Calculated properties

Compound & Symmetry & Case & Theory & Remark & Result & experiment \\
\hline
Au1 Ca2 O6 Ru1 & R3 & - & HLE16 & - & largest on-site spin moment 1.739 μ_B & - \\
Er1 H1 S1 & P6̄m2 & - & HSE & - & largest on-site spin moment 2.967 μ_B & - \\
O8 Ru1 Sr4 Ti1 & Cmmm & - & LAK & - & largest on-site spin moment 1.514 μ_B & - \\
hexagonal uranous-uranic oxide & - & initial structure: P6̄2m & r²SCAN & - & largest on-site spin moment 0.593 μ_B; total energy with respect to the Cmmm structure 0.90 meV atom⁻¹ & - \\
Cr1 Hf1 Na1 Te4 & Cm & AFM, alternating (110) planes & GGA-PBEsol & - & largest on-site spin moment 2.924 μ_B; total energy with respect to the ferromagnetically initialized calculation 22.55 meV per Cr atom & - \\
2H delafossite copper(I) chromite & - & spin spiral, turn angle 90° & AM05 & - & largest on-site spin moment 2.795 μ_B; magnetic energy difference ΔE vs. the FM-start calculation -1.552 meV per Cr atom & CuCrO2 (R-3m): ordered moment 2.8 μB (for Cr, give or take 0.2, the largest moment of an elliptical helix, at 5 K, by neutron diffraction, on a single crystal) \\
Ce2 In8 Pd1 & P4/mmm & pressure: 2 GPa & GGA-PBEsol & - & largest on-site spin moment 0.451 μ_B & - \\
Mn1 S6 Y2 Zr1 & R3 & biaxially strained by +1.6% in the (101̄0) plane & r²SCAN & - & largest on-site spin moment 4.426 μ_B; total energy per atom referenced to zero strain 3.553 meV atom⁻¹; average in-plane stress (σxx + σyy)/2 (tensile > 0) 1.574 GPa & - \\
Cr1 H6 Na3 & C2/m & -1.5% biaxial strain parallel to (001), zero out-of-plane strain & DFT-LDA & - & largest on-site spin moment 2.861 μ_B & - \\
Cr1 H6 La1 & R3̄m & - & TM & - & largest on-site spin moment 2.754 μ_B & - \\
Mg2 Mn1 Se3 & Imm2 & - & BEEF-vdW & - & largest on-site spin moment 4.287 μ_B & - \\
IrF₄ (iridium(IV) fluoride) & Fdd2 & pressure: 2.5 GPa & GGA-PBEsol & doubtful: differences from other cells or methods may come from unequal k-meshes, smearings or other settings & largest on-site spin moment 0.439 μ_B & - \\